intermetallic MoMn2Ni [R-3m, no. 166] was studied in PBE, where its lattice constant a equals 5.152 Å and its lattice constant c equals 19.00 Å.
PX-phase PTO (+3% biaxial strain in the (001) plane) was studied in PBE, where its lattice constant a equals 13.06 Å, its lattice constant c equals 3.743 Å, its density equals 6.306 g/cm³, its mean distance to the nearest neighbour equals 1.932 Å, its shortest distance from O to its first shell of neighbours equals 1.788 Å and its longest distance from O to its first shell of neighbours equals 1.949 Å. In the lab, unstrained PbTiO3 (I4/m) shows a = 12.385, c = 3.82 Å (293 K, synchrotron powder diffraction). In the lab, unstrained PbTiO3 (tetragonal, P4mm) shows a density of 7.94 g/cm³ (calculated from crystal structure).
Within PET-OMat-S (machine-learned potential), a sheet of scandium aluminate (ScAlO3) (remark: without LO-TO splitting) is found to have a top optical phonon of 819 cm⁻¹.
Within GFN1-xTB (tight binding), WSSe [P-3m1, no. 164] (-1.2% uniaxial strain along [1-100]) is found to have an energy relative to the unstrained cell of 1.575 meV/atom and a uniaxial stress, positive in tension of -2.357 GPa.
A sheet of vanadium disulfide (VS2) (+1% biaxial strain in its plane) was studied in PBEsol+U (remark: without LO-TO splitting), where its top optical phonon equals 448 cm⁻¹.
KSbN2O8 [R-3, no. 148] (+3% biaxial strain in the (0001) plane) was studied in PBEsol0, where its computed smallest direct gap equals 4.354 eV.
Within PET-OMAD-S (machine-learned potential), intermetallic Au3Cu3In2 [Amm2, no. 38] is found to have a shear modulus (Hill average) of 23.49 GPa and a Young's modulus (Hill average) of 65.86 GPa.
ordered W0.5Mo0.5Se2 [P-6m2, no. 187] was studied in rVV10, where its density equals 7.719 g/cm³, its mean distance to the nearest neighbour equals 2.572 Å, its lattice constant a equals 3.354 Å, its lattice constant c equals 13.15 Å and its mean distance from the Se site to its 3 nearest neighbours equals 2.572 Å.
Within r²SCAN, hafnium tantalum carbide (Hf2TaC3) [C2/m, no. 12] (C2/m order with 44% unlike pairs) is found to have a density of states within about 0.4 eV of the Fermi level of 0.205 states/eV per atom and an energy relative to the C2/m order with 50% unlike pairs of -7.245 meV/atom.
intermetallic RuIn3 [P4_2/mnm, no. 136] (+3% uniaxial strain along [001]) was studied in PET-OMAD-S (machine-learned potential), where its volume equals 22.3 Å³ per atom.
ZnBeSeTe [P3m1, no. 156] (+0.75% biaxial strain in the (0001) plane) was studied in optB88-vdW, where its energy relative to the unstrained cell equals 0.449 meV/atom and its mean in-plane stress, positive in tension equals 0.219 GPa.
Hf3Ti3C4 [P3m1] (at 8 GPa) was studied in PBEsol, where its density of states within about 0.2 eV of the Fermi level equals 0.395 states/eV per atom.
antifluorite Rb2S [Fm-3m] was studied in PBE (remark: without LO-TO splitting), where its top optical phonon equals 136 cm⁻¹.
Within PBE, intermetallic Ga2Ni2Sn [P4/mbm, no. 127] is found to have a volume of 15.3 Å³ per atom.
Sn2GeGa5 [P3m1, no. 156] was studied in PET-MAD-S 1.6 (machine-learned potential), where its volume equals 23.9 Å³ per atom.
tantalum vanadium carbide (Ta2VC3) [Immm, no. 71] (+2.4% biaxial strain in the (001) plane) was studied in LDA, where its density of states within about 0.2 eV of the Fermi level equals 0.481 states/eV per atom.